Computed values

NbCoP (010) (Pnma, orthorhombic), 3.6 Å slab by mBEEF → average DOS within approximately ±0.2 eV of the Fermi level 0.613 states/eV per atom
antifluorite Mg₂Ge by HSE06@PBE → calculated band-gap energy 0.5 eV; vs measured: band gap = 0.54 eV (antifluorite, 298 K)
CdGePAs (Cc, monoclinic), silicon incorporated on the phosphorus sublattice, 1/8 substitution by AM05 (remark: doubtful: it includes the strain energy of another functional's geometry) → energy of substitution 1.3 eV
Ti₂Ni₅Pd (I4/mmm, tetragonal) by r2SCAN meta-GGA → alloy formation enthalpy from the Pm3̄m parent compounds TiPd₃ and TiNi₃ 36.66 meV atom⁻¹
Na₆TeSeH₂ (Fm3̄m, cubic) by DFT (PBEsol) → v_L (polycrystal) 4.312 km/s, polycrystalline shear wave velocity 2.649 km/s, Debye temperature (elastic) 322.9 K
TiSn₃S₄Se₄ (C2, monoclinic), neutral interstitial copper atom, 24-atom supercell, elemental reference states by SevenNet-0 (machine-learned potential) → E_form -0.4 eV
TiV2 (P63/mmc) by HSE06 hybrid DFT (remark: doubtful: it includes the strain energy of another functional's geometry) → E_f 0.1 eV atom⁻¹
LiGaO₂ (110) (I4̄2d, tetragonal), 7.9 Å slab by HSE06 hybrid DFT → electron affinity 2.9 eV
Fe₅Al₄Si (P4/mmm, tetragonal), neutral antisite silicon on the aluminum sublattice (8-fold site), 40-atom supercell, elemental reference states by r2SCAN meta-GGA (remark: doubtful: it includes the strain energy of another functional's geometry) → E_form -0.6 eV
Al₂Se₂Te (Immm, orthorhombic) by HISS → compression modulus 58 GPa
Ca₂CdAs₂ (Cmc2₁, orthorhombic) by HSE06 hybrid DFT → calculated min. direct gap 1.556 eV; vs measured: band gap = 1.0 eV (UV/vis absorption)
VRu3, (111) film, about 9 Å thick, with Zn for the outermost Ru by r2SCAN meta-GGA → vacuum work function 4.8 eV